DFT results

MgCdSTe (R3m), (11-20) surface, 8.6 Å film / LDA / surface energy γ: 0.43 J m⁻²
ordered Sn0.5Ge0.5O (No. 129), F_O center (next to 4 Sn), 1-in-16 replacement / MS2 (remark: doubtful: it includes the strain energy of another functional's geometry) / substitution energy: 0.63 eV
Bi2ZnSe4 (No. 166) / PET-MAD-S 1.6+D3(BJ) (machine-learned potential) / formation energy per atom: -0.48 eV atom⁻¹
Ti2SiO6 (No. 5) / PBE / mean Si–neighbor distance (4 nearest neighbors): 1.636 angstrom / mean Ti–neighbor distance (4 nearest neighbors): 1.818 angstrom
WSeTe, neutral V_Te center in a sheet, 36 atoms/cell / PBEsol (remark: doubtful) / ionization energy: 5.33 eV
HfZrSn2S8 (Pm), sheet, 2 layers / LDA / electron affinity (EA): 5.67 eV
willemite-II silicon nitride, neutral V_N center, 28 atoms/cell / LDA / mean outward NN displacement Δr around the defect: -0.061 angstrom / maximum host-atom displacement Δr_max: 0.077 angstrom
NiMnCoCu (No. 99) / PBEsol / total magnetic moment per atom: 0.93 μ_B/atom
ordered In0.5Ga0.5As (No. 31), (100) surface plane, slab thickness = 8.3 Å / LAK / calculated bandgap energy: 1.57 eV [lab value: bulk In0.5Ga0.5As (alloy, F-43m): band gap = 0.81 eV]
MgZn5O6 (P31m) / MACE-MPA-0 (machine-learned potential) / atomic volume: 12.4 Å³/atom
Bi4Sb4Se3S3Te6 (No. 6) / GLLB-SC / calculated bandgap energy: 0.55 eV
bcc niobium, (001) surface plane, slab thickness = 13.2 Å / PBEsol / D(E) averaged from about 0.2 eV below to about 0.2 eV above EF: 1.086 states/eV per atom
tantalum nitride (TaN) (No. 189) / MACE-MPA-0 (machine-learned potential) / atomic volume: 11.2 Å³/atom [lab value: volume = 11.34 Å³/atom (diffraction)]
Zn2CdSSe2 (P1) / r²SCAN / atomic volume: 23.5 Å³/atom
skippenite (Bi2Se2Te), Ge_Bi center, 1-in-14 replacement / PBE+D3(BJ) / unit-cell parameter a: 4.203 angstrom / unit-cell edge length c: 29.05 angstrom / ⟨dNN⟩ (dopant site, 6-fold coordination): 2.898 angstrom / volumetric strain based on volume per atom: -1.644 %
Cr2Nb2CN (No. 99), (110) surface plane, slab thickness = 4.3 Å / LDA (remark: doubtful) / work function: 4.33 eV